According to GGA-PBEsol, ferroelectric LiNbO3 in R3c has a single-crystal elastic constant C33 of 233 GPa, a single-crystal elastic constant C44 of 58.6 GPa and a single-crystal elastic constant C66 of 68.9 GPa. When it is measured, the C33 is 245 GPa (trigonal, single crystal, 298 K), the C44 is 59.84 GPa (296 K, ultrasonic velocities) and the C66 is 72.977 GPa (single crystal, constant electric field, ultrasonic).
At the GGA-PBEsol level, pyrite-type manganese disulfide shows a single-crystal elastic constant C33 of 389 GPa, a single-crystal elastic constant C44 of 82.2 GPa and a single-crystal elastic constant C66 of 82.2 GPa.
According to GGA-PBEsol, magnesium aluminate spinel has a single-crystal elastic constant C33 of 265 GPa, a single-crystal elastic constant C44 of 142 GPa and a single-crystal elastic constant C66 of 142 GPa. Measurements on MgAl2O4 (Fd-3m) find a C44 of 154 GPa (spinel, single crystal, 298 K, adiabatic).
According to revTPSS, alpha-beryllium hydride in Ibam has a single-crystal elastic constant C33 of 94.3 GPa, a single-crystal elastic constant C44 of 35.1 GPa and a single-crystal elastic constant C66 of 25.6 GPa.